{"compound": "cubic Sn₆SiO₈", "space_group": "#216", "method": "WC", "volume [Å^3/atom]": 18.1, "measured": "Sn6SiO8 (P63mc): volume 18.77 Å³/atom (diffraction)"}
{"compound": "BaPtAu4", "space_group": "Cmmm", "system": "at 2 GPa", "method": "DFT-PBEsol", "volume [Å^3/atom]": 20.5}
{"compound": "rhombohedral GeCl₃", "space_group": "#148", "method": "r2SCAN+D3(BJ)", "volume [Å^3/atom]": 30.2}
{"compound": "rhombohedral CaCoF₆", "space_group": "#166", "method": "PET-OMat-S (machine-learned potential)", "volume [Å^3/atom]": 11.9}
{"compound": "trigonal Na₂SrSe₂", "space_group": "#164", "method": "DFT-r2SCAN", "volume [Å^3/atom]": 27.7}
{"compound": "orthorhombic TaIr₅", "space_group": "#65", "system": "biaxially strained by -0.75% in the (001) plane", "method": "SevenNet-0 (machine-learned potential)", "volume [Å^3/atom]": 15.0}
{"compound": "HfZrGe2", "space_group": "R-3m", "method": "BEEF-vdW", "volume [Å^3/atom]": 20.4}
{"compound": "tetragonal SrScGa", "space_group": "#129", "method": "optPBE-vdW", "volume [Å^3/atom]": 28.7}
{"compound": "tetragonal CuGeP₂", "space_group": "#122", "method": "vdW-DF3-opt2", "volume [Å^3/atom]": 18.7}
{"compound": "monoclinic K₂PbHfTe₄", "space_group": "#10", "system": "under an applied pressure of 2 GPa", "method": "BEEF-vdW", "volume [Å^3/atom]": 34.4}
{"compound": "orthorhombic TaMoAs₂", "space_group": "#44", "method": "DFT (LDA)", "volume [Å^3/atom]": 16.1}
{"compound": "orthorhombic barium metatantalate", "space_group": "#55", "method": "DFT-r2SCAN", "volume [Å^3/atom]": 13.9}